Calculated properties

[PBEsol] ferroelectric orthorhombic zirconium(IV) oxide, +1% biaxial strain in the (001) plane: V/N = 11.4 A^3/atom; vs measured: unstrained ZrO2 (Pca21): volume 11.28 Å³/atom (diffraction)
[r2SCAN] Au4La3 (space group R-3): V/N = 25.7 A^3/atom
[PBEsol+U] Sr2TiSnO6 (space group P4/mmm): V/N = 12.6 A^3/atom
[PBE+U] LiAgMnF6 (space group P-3): V/N = 13.2 A^3/atom
[r2SCAN+D3(BJ)] ordered Hf0.75Zr0.25Se2 (space group C2/m): V/N = 25.2 A^3/atom
[PBE] Cd2AsI (space group R-3m): V/N = 27.9 A^3/atom
[r2SCAN] Ni2PtCo2Fe5 (space group P4mm): V/N = 12.0 A^3/atom
[MACE-MPA-0 (machine-learned potential)] CuIn2Se3Br (space group P1): V/N = 29.1 A^3/atom
[r2SCAN] antifluorite dimagnesium plumbide: V/N = 26.9 A^3/atom; vs measured: volume 26.38 Å³/atom (293 K, diffraction)
[PBE] Mn2AlSb (space group P21): V/N = 15.2 A^3/atom
[MACE-MPA-0 (machine-learned potential)] NiAs-type aluminium arsenide (space group P6_3/mmc): V/N = 18.6 A^3/atom; vs measured: AlAs (F-43m): volume 22.67 Å³/atom (diffraction)
[MACE-MPA-0 (machine-learned potential)] InBP2 (space group P3m1), +1% uniaxial strain along [0001]: V/N = 18.3 A^3/atom
[PBE] Al5Mo3 (space group P4/mmm): V/N = 15.3 A^3/atom
[PET-OMAD-S (machine-learned potential)] TaKS3 (space group R3m), at 8 GPa (remark: doubtful): V/N = 20.5 A^3/atom
[r2SCAN] HfWB (space group P3m1): V/N = 14.7 A^3/atom
[SevenNet-l3i5 (machine-learned potential)] Co4MoHf (space group F-43m): V/N = 12.8 A^3/atom
[LDA] ZnPrSbO (space group P4/nmm): V/N = 19.0 A^3/atom
[rev-vdW-DF2] rhenium(VI) chloride (ReCl6) (space group R-3): V/N = 23.6 A^3/atom
[PET-OMat-S (machine-learned potential)] InMn3Ti3P (space group Amm2): V/N = 14.1 A^3/atom
[PET-OMat-S (machine-learned potential)] Ni3Mg3As4 (space group P-43m): V/N = 18.7 A^3/atom
[PBE+U] Ir2Fe2O7 (space group Fd-3m): V/N = 10.8 A^3/atom
[PBEsol] TaSiC2 (space group P3m1): V/N = 12.2 A^3/atom
[PBEsol] VWCrO6 (space group P-42_1m), +1.2% biaxial strain in the (001) plane: V/N = 10.4 A^3/atom
[LDA] GaInSc2Se6 (space group R3): V/N = 23.2 A^3/atom